Simulation summary

As1 B4 N1 P2 (P3m1, No. 156), at 2.5 gigapascals by DFT-HSE06 → volume 10.5 Å³ per atom
Mg1 Pd4 Sb3 Sr2 (P-4m2, No. 115), +2.4% equibiaxial strain in (100) by DFT-PBEsol (remark: doubtful) → energy relative to the unstrained cell 11.34 meV/atom
Cl4 Cu1 Ga1 (I-4, No. 82) by WC → elastic constant C33 24.08 GPa, elastic constant C44 12.16 GPa, Poisson's ratio (Hill average) 0.206, longitudinal speed of sound in a polycrystal 2.472 km/s, transverse speed of sound in a polycrystal 1.504 km/s, elastic Debye temperature 170.8 K
C4Br6 (C2/m) by r2SCAN+D3(BJ) (remark: doubtful) → hole mass (harmonic mean over directions) 1.768 m_e
Cd3 Mg1 S1 Te3 (P3m1, No. 156) by N12 → volume 31.4 Å³ per atom
Co3 Fe3 Pt2 (P4mm, No. 99) by MACE-MPA-0 (machine-learned potential) → shear modulus (Hill average) 67.39 GPa, Young's modulus (Hill average) 181.6 GPa, elastic constant C11 276.4 GPa, elastic constant C12 132.5 GPa, elastic constant C13 186.3 GPa, elastic constant C33 225.4 GPa
Fe1 Pt5 (P4/mmm, No. 123) by TM → net moment 0.61 μB per atom
Al1 Ga2 In1 P4 (I-4, No. 82) by RPA@r2SCAN → energy of formation -0.54 eV per atom
Al1 Os1 Ru1 Zr1 (F-43m, No. 216), in the ZrRuFeAl lattice by r2SCAN+SOC → density of states within about 0.2 eV of the Fermi level 0.718 states/eV per atom
Ti2AlC MAX phase (P63/mmc, No. 194), uniaxial strain ε = -2% along [0001] by DFT-HSE06 → volume 13.5 Å³ per atom
C2H6N10O2 (P-1, No. 2), at 6 gigapascals by vdW-DF3-opt2 → volume 7.5 Å³ per atom [experimental value: C2H6N10O2 (P-1) at ambient pressure: volume = 8.73 Å³/atom (153 K, diffraction)]
C4H2N10O7 (Pc, No. 7), at 3 gigapascals by HSE06+D3(BJ) (remark: doubtful: the cell isn't fully relaxed) → calculated band gap 3.41 eV
Hf1 Sn2 (Cmcm, No. 63), applied [001]–[010] shear of +1.5% by WC → density of states within about 0.2 eV of the Fermi level 0.380 states/eV per atom
Cu2 Sn1 Zr1 (P63/mmc, No. 194), -1.2% equibiaxial strain in (0001) by DFT-r2SCAN → volume 16.6 Å³ per atom
H3CdSI3 (P1) by HSE06+D3(BJ) → calculated band gap 3.11 eV
N3 Sr3 V1 (Cmcm, No. 63), in the Sr3NbN3 lattice by DD-PBE0 → calculated smallest direct gap 1.910 eV
C3 Cr1 Ti1 W1 (P3m1, No. 156) by DFT-PBEsol → density of states within about 0.4 eV of the Fermi level 0.552 states/eV per atom, spin polarisation near the Fermi level 10.04 %, largest spin moment on one atom 0.282 μB
Hf1 S10 V1 Zr3 (P3m1, No. 156) by PBE0-1/3 → largest spin moment on one atom 1.202 μB
C5H8Te3 (C2/c, No. 15) by HISS+SOC → calculated band gap 1.73 eV
S2 Sb1 (C2/m, No. 12), -1.5% equibiaxial strain in (001) by rev-vdW-DF2 → mean electron mass 0.41 electron masses
Au2 Pd3 Y3 (P-62m, No. 189) by SG4 → volume 20.4 Å³ per atom
Mn2N (P63/mmc) by DFT-PBEsol → energy of formation -0.48 eV per atom
h-TiAl2, applied [001]–[010] shear of +6.75% by DFT (LDA) → density of states within about 0.2 eV of the Fermi level 0.452 states/eV per atom, energy relative to the unstrained cell 23.70 meV/atom, shear stress 7.360 GPa
MgHf2Ni9 (P4/mmm), +0.8% biaxial strain in the (001) plane by DFT-r2SCAN → volume 12.3 Å³ per atom